Compound  Space group  System  Functional  Remark  net magnetic moment μ [μB per atom]  lab value
LaRuBiO6  P312  -  OFR2  -  0.22  -
Ti<sub>3</sub>Mn<sub>2</sub>Fe  P4/mmm, #123  +3% biaxial strain in the (001) plane  PBEsol  -  0.21  -
L12 Mn3Ge  Pm-3m  +2% biaxial strain in the (001) plane, other dimensions held  PBEsol  -  1.29  unstrained Mn3Ge (D0_22, I4/mmm): saturation moment per atom = 0.23 μB (298 K, composition Mn3.4Ge)
Co<sub>3</sub>CuAl<sub>2</sub>  P4mm, #99  -  HSE06  doubtful: the cell isn't fully relaxed  0.87  -
HfVS<sub>2</sub>Se<sub>2</sub>  P2/m, #10  -  LDA  -  0.18  -
SmIr2Ge2  I4/mmm  -  PBEsol+SOC  -  1.13  -
TiMoPtNi  Pmmm, #47  on the lattice of VMoPtNi  TM  -  0.00  -
MoRu<sub>2</sub>Co  P4/mmm, #123  on the lattice of TaRu2Co  r2SCAN  -  0.12  -
LuCoPO  P4/nmm, #129  -1.5% biaxial strain in the (001) plane  rMS-RPBEl  -  0.11  -
CrAgSe<sub>4</sub>  P2/m, #10  -  r2SCAN  -  0.00  -
TaCo<sub>2</sub>Al  Fm-3m, #225  -  WC  -  0.49  saturation moment per atom = 0.375 μB
LiRuF<sub>6</sub>  R-3, #148  -  TASK  -  0.38  -
Zr<sub>2</sub>VS<sub>2</sub>Se<sub>4</sub>  P3m1, #156  -  r2SCAN+D3(BJ)+SOC  -  0.12  -
MnGe<sub>4</sub>  Im-3m, #229  -  r2SCAN  -  0.68  -
Sr<sub>2</sub>Fe<sub>2</sub>OS<sub>2</sub>F<sub>2</sub>  I4/mmm, #139  -  HSE12  -  0.89  -
MgV<sub>2</sub>I<sub>6</sub>  C2/m, #12  -  LDA  -  0.67  -
LaAuCo<sub>2</sub>  R3m, #160  -  HSE06  doubtful: it relaxed to a cell whose proportions differ from the given one's by over 8%  0.87  -
BaNiCu  P-6m2  on the lattice of BaNiZn  LDA  -  0.00  -
CsLiMnTe2  I-4m2  -  MS-B86bl  not the ground state  1.00  -
EuCa2Zn2  Cmmm  -  PBEsol  -  1.51  -
CoPt<sub>8</sub>  I4/mmm, #139  +1.5% biaxial strain in the (001) plane  HSE03  -  0.52  -
MnCo2Ge  Fm-3m  -4.5% biaxial strain in the (001) plane  r2SCAN  -  1.25  unstrained MnCo2Ge (Fm-3m): saturation moment per atom = 1.27 μB (magnetisation measurement)
Fe3Ga  Immm  -  LDA (VWN)  -  1.65  -
MgMnPt<sub>2</sub>  Pmmm, #47  +2.25% uniaxial strain along [110], other dimensions held  PBEsol  -  0.00  -